First-principles data

- cubic Pt$_7$In (space group Fm$\bar{3}$m, no. 225): r2SCAN shear modulus 56 GPa, Young's modulus 156 GPa
- rhombohedral NdBrF$_2$ (space group R$\bar{3}$m, no. 166): r2SCAN+rVV10 density 5.73 g/cm³, energy above competing phases -14 meV/atom
- tetragonal Sr$_4$LaTe$_5$ (space group I4/mmm, no. 139): r2SCAN+rVV10 density 5.19 g/cm³, energy above competing phases 19 meV/atom, cohesive energy 4.43 eV/atom, states at Fermi level 0.21 per eV per atom
- orthorhombic Cr$_2$B$_3$ (space group Cmcm, no. 63): r2SCAN density 5.69 g/cm³, energy above competing phases 12 meV/atom, cohesive energy 5.48 eV/atom, states at Fermi level 0.44 per eV per atom; vs experimental value: density 5.6 g/cm³ (orthorhombic)
- orthorhombic ZrMoSi (space group Pnma, no. 62): r2SCAN shear modulus 107 GPa, Young's modulus 270 GPa
- Ta4MoC4 (space group I4/m): the Boltzmann equation for a metal (on r2SCAN's electron-phonon coupling, with PBEsol's spin-orbit correction) mean free path of electrons at 300 K in r2SCAN, with any correction for spin-orbit coupling 7.2 nm, phonon-limited resistivity at 300 K 30.09 μΩ cm, resistivity at 300 K of a square wire 8 nm wide in r2SCAN, with any correction for spin-orbit coupling 42.9 μΩ cm, Drude lifetime of the electrons at 300 K in r2SCAN, with any correction for spin-orbit coupling 11.2 fs, ratio of the highest to the lowest resistivity by direction in r2SCAN, with any correction for spin-orbit coupling 1.53, phonon-limited resistivity at 300 K along the best direction in r2SCAN, with any correction for spin-orbit coupling 26.62 μΩ cm
- rhombohedral Ga$_7$Te$_{10}$ (space group R32, no. 155): r2SCAN+rVV10 largest acousto-optic figure of merit for longitudinal sound 213.71 10⁻¹⁵ s³/kg, largest Brillouin figure n⁷p²/ρv 2673 10⁻⁹ m² s/kg, change of the mean refractive index with pressure 79.12 10⁻³ per GPa, largest stress-optic coefficient 25.34 per TPa
- double perovskite Ba$_2$ScSbO$_6$: HSE06 calculated band gap 5.32 eV; vs experimental value: band gap 4.2 eV (powder, diffuse reflectance)
- Zr2TiN (space group Immm): r2SCAN shear modulus 78 GPa, Young's modulus 199 GPa
- orthorhombic Ti$_4$AlN$_2$ (space group Cmcm, no. 63): r2SCAN London penetration depth without defects in r2SCAN, with any correction for spin-orbit coupling 74 nm, coherence length without defects in r2SCAN, with any correction for spin-orbit coupling 1858 nm, product of λ and the phonons' mean square energy in r2SCAN, with any correction for spin-orbit coupling 528 meV², logarithmic mean energy of the phonons that couple in r2SCAN, with any correction for spin-orbit coupling 31.6 meV, depairing current density without defects 1 MA/cm²
- monoclinic lutetium hafnate (space group C2/m, no. 12): HSE06 lattice thermal conductivity along a at 300 K by the Boltzmann equation in HSE06 5.74 W/(m K), lattice thermal conductivity along b at 300 K by the Boltzmann equation in HSE06 5.35 W/(m K), lattice thermal conductivity along c at 300 K by the Boltzmann equation in HSE06 5.30 W/(m K), free path beyond which half of the heat is carried at 300 K by the Boltzmann equation in HSE06 39.2 nm, mean lattice thermal conductivity with one isotope of each element at 300 K by the Boltzmann equation in HSE06 5.47 W/(m K), share of the heat-carrying phonons' scattering that is by four-phonon collisions at 300 K by the Boltzmann equation in HSE06 12.4 %
- rhombohedral SrNi$_4$O$_8$ (space group R$\bar{3}$m, no. 166): HSE06 highest vibration at Γ, without the longitudinal shift, in HSE06 678 cm⁻¹, strength of the strongest infrared line in HSE06 3965 km/mol per formula unit, strength per volume of all the infrared lines in HSE06 53.42 km/mol per Å³, share of the strongest infrared line in the strength of all, in HSE06 45 %, frequency of the strongest infrared line in HSE06 516 cm⁻¹
- tetragonal Fe$_4$Co (space group I4/mmm, no. 139): r2SCAN volume 11.5 Å³/atom
- tetragonal Hf$_4$ZrN$_4$ (space group I4/m, no. 87): r2SCAN redness a* less yellowness b* -9.7
- tetragonal Sc$_2$Ni$_2$In (space group P4/mbm, no. 127): PBEsol logarithmic mean energy of the phonons that couple 16.2 meV, product of λ and the phonons' mean square energy 103 meV²
- orthorhombic Ag$_2$GeTeS$_2$ (space group Cmc2$_1$, no. 36): HSE06+D3 energy of formation -0.20 eV/atom
- orthorhombic NaGd$_2$Te$_3$ (space group Immm, no. 71): HSE06 calculated band gap 0.00 eV
- rhombohedral Pb$_3$Te$_4$(11$\bar{2}$6) surface (space group R$\bar{3}$m, no. 166): r2SCAN+rVV10 surface energy 0.29 J/m2
- rhombohedral Cu$_3$ScSe$_3$ (space group R$\bar{3}$, no. 148), temperature: 300, mass of: Se, mass: 32.1: Boltzmann equation in the hybrid HSE06, with Se's mass set to 32.1 mean width of the phonons, as a share of their frequency, at 300 K by the Boltzmann equation in HSE06, with one element's mass changed 8.20 %
- CaFeSi2O6 (space group C2/c): r2SCAN energy of formation -2.80 eV/atom; vs experimental value: formation enthalpy -2843.4 kJ/mol (hedenbergite, 298 K)
- hexagonal LaRhSn (space group P$\bar{6}$2m, no. 189): r2SCAN phonon-limited resistivity at 300 K along the best direction in r2SCAN 93.43 μΩ cm, ratio of the highest to the lowest resistivity by direction in r2SCAN 1.41, phonon-limited resistivity at 77 K by Ziman's formula in r2SCAN 23.36 μΩ cm, rise of the phonon-limited resistivity with temperature at 300 K in r2SCAN 0.346 % per K, Drude lifetime of the electrons at 300 K in r2SCAN 5.7 fs, plasma energy in r2SCAN 2.72 eV
- monoclinic Ga$_8$O$_5$(BO$_4$)(BO$_3$)$_3$ (space group Cm, no. 8): HSE06 energy of formation -2.13 eV/atom
- defect chalcopyrite manganese thiogallate: r2SCAN net moment 0.00 μB/atom
- tetragonal Cu$_2$ZnSiTe$_4$ (space group I$\bar{4}$, no. 82): DD-RSH-CAM with spin-orbit coupling calculated band gap 1.21 eV; vs experimental value: Cu2ZnSiTe4 (stannite, I-42m): band gap 1.47 eV (300 K, direct)